Calculated properties

1. ZrSn2S3Se3 (P3m1): rVV10 energy of formation -0.78 eV per atom
2. LiAlI4 (I-4): hybrid DFT (HSE06) energy of formation -1.10 eV per atom
3. Rb2GaF5 (P4/mmm): DFT (r2SCAN) energy of formation -3.05 eV per atom
4. CaLaAuIn (F-43m): SCAN energy of formation -0.83 eV per atom
5. Rb2PdO2 (Immm): DFT (r2SCAN) energy of formation -1.15 eV per atom
6. CuSn (P2/m): DFT (r2SCAN) (remark: doubtful: it relaxed to a cell whose proportions differ from the given one's by over 8%) energy of formation 0.22 eV per atom
7. FeCo4 (I4/m): DFT (r2SCAN) energy of formation -0.03 eV per atom
8. CdHgZn2Te4 (Cm): PET-OMat-S (machine-learned potential) energy of formation -0.38 eV per atom
9. Li3Cu (Fm-3m): MACE-MPA-0 (machine-learned potential) energy of formation 0.00 eV per atom
10. V4C (I41/amd): SOGGA energy of formation -0.24 eV per atom
11. Ir6Pb5Ge (R32): SevenNet-0 (machine-learned potential) energy of formation 0.17 eV per atom
12. W3Fe (R-3m): SOGGA energy of formation 0.17 eV per atom
13. MgLaNi2Sb2 (P-3m1): SCAN (remark: doubtful: it includes the strain energy of another functional's geometry) energy of formation -0.71 eV per atom
14. gamma′-TiNi3: hybrid DFT (HSE06) energy of formation -0.42 eV per atom [experiment: TiNi3 (P63/mmc): formation enthalpy -168.8 kJ/mol, or -0.4374 eV/atom (298 K, direct synthesis calorimetry)]
15. TiNi2Ga (P4/mmm): PET-OMat-S (machine-learned potential) energy of formation -0.42 eV per atom [experiment: TiNi2Ga (Fm-3m): formation enthalpy -170 kJ/mol (give or take 0.023, by high-temperature direct reaction calorimetry)]
16. CdZn3Se2Te2 (R3m): PET-OMat-S (machine-learned potential) energy of formation -0.53 eV per atom